First-principles data

| formula | symmetry | system | functional | remark | result | experiment |
|---|---|---|---|---|---|---|
| V2Nb5 | R-3m | - | r²SCAN+SOC | - | D(E) averaged from about 0.2 eV below to about 0.2 eV above EF 1.416 states/eV per atom | - |
| Mn5Ge | P-3m1 | - | HSE06 | without LO-TO splitting | ω_max(Γ) 236 1/cm | - |
| ordered Sr0.5Ca0.5AlSiO4F | C2 | - | PET-OMAD-S (machine-learned potential) | - | mean atomic volume 11.1 A^3/atom | - |
| K2CaIBr3 | Cm | +2% strain applied along the [010] axis | HSE06 | - | calculated band gap 4.67 eV | - |
| Hf2PtS6 | P-3m1 | - | HSE06+D3 | - | mean atomic volume 21.3 A^3/atom | - |
| CuPt-ordered Ga0.5Al0.5As | - | at a pressure of 1.5 GPa | PET-OMAD-S (machine-learned potential) | - | mean atomic volume 22.3 A^3/atom | - |
| ordered Ti0.25Zr0.75 | Pm-3m | - | WC | - | mean atomic volume 21.0 A^3/atom | - |
| ordered Sn0.2Ge0.8 | R3m | -0.8% strain applied along the [0001] axis | r2SCAN | - | strain averaged over the two transverse directions 0.141 % | - |
| GaBr | C2/m | - | LDA | without LO-TO splitting | ω_max(Γ) 330 1/cm | - |
| LuInV2O8 | I-4m2 | - | PBEsol | doubtful: the cell and its end members may not have kept one structure | mixing energy relative to LuVO4 and InVO4 in the I41/amd structure 5.663 meV per atom | - |
| CuPS3 | P42/mnm | +1.2% strain applied along the [001] axis | r²SCAN+D4 | without LO-TO splitting | ω_max(Γ) 571 1/cm | - |
| VC | Cmcm | - | PBEsol | - | softest optical mode frequency at q = 0 (negative if unstable) -402.2 1/cm | - |
| 1T-PdSe2 | P-3m1 | at 20 GPa | BLYP | without LO-TO splitting | ω_max(Γ) 241 1/cm | PdSe2 (orthorhombic puckered pentagonal layered, Pbca) at ambient pressure: highest zone-centre phonon 271.5 cm⁻¹ (300 K, Raman) |
| KNaTiF6 | P312 | ε_biax = +1% in the (10-10) plane | HSE06 | - | calculated band gap 7.29 eV | - |
| LaPd2Au4 | I4/mmm | - | PBEsol | without LO-TO splitting | ω_max(Γ) 221 1/cm | - |
| ordered Sc0.5Al0.5N | P-4m2 | at a pressure of 6 GPa | MS0 | - | mean atomic volume 12.1 A^3/atom | - |